Task: estimate the HSE06 result for CaF2 (P42/mnm).
Answer: computed direct band gap 8.977 eV
When CaF2 (Fm-3m) is measured, the smallest direct gap is 12.1 eV (far-UV reflectance).

Task: estimate the HSE06 result for TlAsF4 (C2).
Answer: computed direct band gap 5.783 eV

Task: estimate the HSE06 result for rhombohedral ordered Sc0.5Ga0.5N (R-3m, rhombohedral) (+1% uniaxial deformation along [0001]).
Answer: computed direct band gap 4.097 eV

Task: estimate the r2SCAN+rVV10 result for rhombohedral YInS2 (R-3m, rhombohedral).
Answer: computed direct band gap 2.274 eV

Task: estimate the HSE06 result for HgSb2S2Cl2 (C2/m) (on the lattice of HgSb2Se2Cl2).
Answer: computed direct band gap 1.821 eV

Q: What does HSE06 give for tetragonal Hf3SiO8 (I-42m, tetragonal) (with the lattice vectors of Hf3GeO8)?
A: The computed direct band gap is 6.420 eV.

Task: estimate the rMS-RPBEl result for orthorhombic ordered Mg0.75Cd0.25O (Imm2, orthorhombic) (with the lattice vectors of Mg3ZnO4).
Answer: computed direct band gap 2.629 eV

Q: What does HSE06 give for tetragonal Ba2Sc2O5 (P4/mmm, tetragonal)?
A: The computed direct band gap is 2.980 eV.

Q: What does HSE06 give for tetragonal ordered MgS0.5Se0.5 (P-4m2, tetragonal) (-1.2% uniaxial deformation along [001])?
A: The computed direct band gap is 3.880 eV.

Task: estimate the AM05 result for monoclinic ordered Sc0.5In0.25Al0.25N (Pm, monoclinic).
Answer: computed direct band gap 2.100 eV

Task: estimate the PBEsol result for tetragonal InGa2P2As (I-4m2, tetragonal).
Answer: computed direct band gap 0.697 eV

Q: What does GW (G0W0 from r2SCAN) give for tetragonal TlInSeCl6 (I-4, tetragonal) (-2.4% uniaxial deformation along [001])?
A: The computed direct band gap is 4.112 eV.

Q: What does LDA give for InGa4P2As3 (R3m) (at 4 GPa)?
A: The computed direct band gap is 0.777 eV.

Task: estimate the LDA result for K3GaP2O8 (C2/m).
Answer: computed direct band gap 4.560 eV

Q: What does HSE06 give for monoclinic In2Si2O7 (C2/m, monoclinic) (+1% uniaxial deformation along [001])?
A: The computed direct band gap is 4.807 eV, the energy difference ΔE with respect to the unstrained lattice is 0.596 meV per atom and the uniaxial stress (tension positive) is 1.602 GPa.

Task: estimate the PBEsol+D3(BJ) result for rhombohedral Ge4SF6 (R3, rhombohedral) (at a pressure of 4.5 GPa).
Answer: computed direct band gap 2.797 eV